Calculated properties

We ran rev-vdW-DF2 on Br6NO2P in C2/m (remark: doubtful: the gap is so narrow that the bands may be inverted) and found that its hole eff. mass (directional harmonic avg.) is 1.759 m₀.
When In3Ga3P5As in P3m1 is calculated with DFT (PBEsol) (remark: doubtful), the relative permittivity εr (electronic contribution, averaged over directions) is 12.30 and the n∞ (orientational average) is 3.508.
When Ge2O8SiSn in Pmmm (uniaxially strained by -1% along [001]) is calculated with MACE-MPA-0 (machine-learned potential), the atomic volume is 10 Å^3/atom.
We ran r2SCAN meta-GGA on intermetallic Ti2MoRh in Fm-3m and found that its D(E) averaged from about 0.4 eV below to about 0.4 eV above EF is 0.790 states/eV per atom.
We ran MVS on N in P42/mnm (external pressure of 2 GPa) and found that its theoretical smallest direct gap is 7.426 eV. In the lab, N2 (Pa-3) shows an optical gap of 8.5 eV (film, 6 K, VUV absorption).
We ran AM05 on ScHfIn4 in F-43m and found that its optical reflectance for 589 nm light is 65.32 %, its n at 589 nm is 3.598, its k at 589 nm is 4.512, its n at 193 nm is 0.562 and its k at 193 nm is 2.393.
We ran DFT-LDA on zirconium indium nitride (Zr3InN) in Pm-3m (remark: doubtful: it includes the strain energy of another functional's geometry) and found that its ΔEf is -1.1 eV/atom.
We ran r²SCAN+D3(BJ) on C12H14Cl4N4O2Pt in P-1 (external pressure of 3 GPa) and found that its electron effective mass is 2.78 m₀.